Computed values

- X2-Y2SiO5 (C2/c): Boltzmann equation in r2SCAN relative coherence contribution to the lattice thermal conductivity at 300 K (BTE, r2SCAN) 12.74 %, anisotropy factor κ_lat(max)/κ_lat(min) at T = 300 K from the BTE with the r2SCAN meta-GGA 1.10, smallest principal value of the lattice thermal conductivity tensor at 300 K from the Boltzmann transport equation with r²SCAN 3.59 W/mK, mean relative phonon linewidth at 300 K (BTE, r2SCAN) 1.77 %, isotropic average of the lattice thermal conductivity at 300 K at the r2SCAN level 3.7 W/mK [observed: thermal conductivity 4.4 W/(m K) (monoclinic C2/c, single crystal, 303 K, undoped)]
- Nb3B2 (P4/mbm): DFT (r2SCAN) incompressibility 245 GPa
- monoclinic ordered Sc2Se0.5S2.5 (C2/m): r2SCAN+rVV10 shear modulus 36 GPa, Young's modulus (Y) 90 GPa
- tetragonal Ta5Ba2O9 (P4/mmm): DFT (r2SCAN) incompressibility 208 GPa
- hexagonal AuCs3O (P63/mmc), (10-11) face: r2SCAN+rVV10 surface formation energy 0.27 J/m2
- RaCa2O3 (P-3m1): hybrid DFT (HSE06) theoretical band gap 3.67 eV
- monoclinic In2Te2S (Cc): strained cells' levels (r2SCAN, without spin-orbit coupling) hole deformation potential 1.9 eV
- rhombohedral Sn4As3 (R-3m): DFT (r2SCAN) volume per atom 25.4 Å³ per atom [observed: volume 24.76 Å³/atom (diffraction)]